Calculated properties

PET-OMAD-S (machine-learned potential) gives HgCuSe2 [P3m1, trigonal] a lowest optical phonon frequency at Γ (imaginary shown as negative) of 18.39 cm-1.
rVV10 gives SiTe [Cmc21] (-3% biaxial strain in the (010) plane) a volume of 29 A^3/atom.
DFT (LDA) predicts that MnIr3 [P2/m, monoclinic] has a magnetic moment per atom of 0.0 μ_B/atom.
hybrid DFT (HSE06) predicts that CaCdPH [R-3m, rhombohedral] has a lowest optical phonon frequency at Γ (imaginary shown as negative) of 72.47 cm-1.
DFT-PBEsol gives Sr2ZnO3 [Immm, orthorhombic] an aggregate shear-wave velocity VS of 3.058 km s⁻¹ and an elastic-constant Debye temperature TD of 414.8 K.
DFT (r2SCAN) predicts that ScNb2Mg [P4/mmm] (remark: without LO-TO splitting) has a highest-frequency Γ mode without LO–TO splitting of 324 cm-1.
DD-r²SCANH predicts that SrPbS2 [R-3m, rhombohedral] has a calculated band gap of 2.8 eV.
DFT (LDA) predicts that HgPb3S2Se2 [Pmm2, orthorhombic] (remark: without LO-TO splitting) has a highest-frequency Γ mode without LO–TO splitting of 181 cm-1.
rigid-ion Morse (force field) predicts that rhombohedral BaTiO3 [R3m, rhombohedral] (remark: doubtful) has a volume of 13 A^3/atom. In experiments on it, the volume is 12.84 Å³/atom (diffraction).
r²SCAN+D3(BJ)-ATM gives AgHgPO4 [Pc] (remark: doubtful: it includes the strain energy of another functional's geometry) a formation enthalpy of -1.4 eV/atom.
HSE06+D3(BJ) gives AuAlS2 [Ibam, orthorhombic] a calculated smallest valence-to-conduction band gap at the same k-point of 2.476 eV and a reciprocal of the direction-averaged inverse hole effective mass of 0.286 m_e.
HSE12s predicts that B3 BeS has a calculated band gap of 4.1 eV. In the lab, it shows a band gap of 5.5 eV.
DFT-PBEsol gives ordered Cd0.8Zn0.2S0.8Se0.2 [R3m, rhombohedral] ((0001) biaxial strain, ε = +3.6%) (remark: without LO-TO splitting) a highest-frequency Γ mode without LO–TO splitting of 307 cm-1.
DFT (LDA) predicts that Li2SrSnTeSe3 [Cm, monoclinic] has an E_mix (ref. Li2SrSnSe4 and Li2SrSnTe4, both I-42m) of 8.792 meV per atom.
DFT (LDA) gives CBrN [Pmmn] (at 8 GPa) a lowest optical phonon frequency at Γ (imaginary shown as negative) of 109.3 cm-1.
hybrid DFT (HSE06) gives HfIrPdIn [F-43m] a volume of 17 A^3/atom.
DFT (r2SCAN) gives Sn5SSe2Te2 [R3m] (on the lattice of Ge5SSe2Te2) a density of electronic states g(E) within roughly 0.2 eV on either side of the Fermi level of 0.140 states/eV per atom.
hybrid DFT (HSE06) gives ordered Zn0.5Cd0.5O [P4/mmm, tetragonal] (uniaxial strain ε = +2.4% along [001]) (remark: doubtful) a calculated smallest valence-to-conduction band gap at the same k-point of 2.600 eV.
PBEsol+SOC gives ordered Ti1.5Hf0.5Cu [P4/mmm, tetragonal] a density of electronic states g(E) within roughly 0.2 eV on either side of the Fermi level of 1.089 states/eV per atom, a highest spin magnetic moment among all atomic sites of 0.654 μB and a maximum absolute site-resolved orbital moment m_orb of 0.004 μB.
MS0 predicts that Hg2PCl2 [C2/m, monoclinic] has a formation enthalpy of -0.5 eV/atom.
WC gives Au2SnSTe2 [P3m1] a calculated band gap of 0.0 eV.
rVV10 gives Sb4Se3 [R-3m, rhombohedral] (uniaxial strain ε = +2% along [1-100]) (remark: without LO-TO splitting) a highest-frequency Γ mode without LO–TO splitting of 178 cm-1.
DFT (LDA) predicts that ordered Ta0.25Nb0.75As [C2, monoclinic] has an E_mix (ref. NbAs and TaAs, both I41md) of -1.262 meV per atom.
GW (G₀W₀@PBEsol) predicts that Al2B3N5 [R3m, rhombohedral] (at 20 GPa) has a calculated smallest valence-to-conduction band gap at the same k-point of 5.055 eV.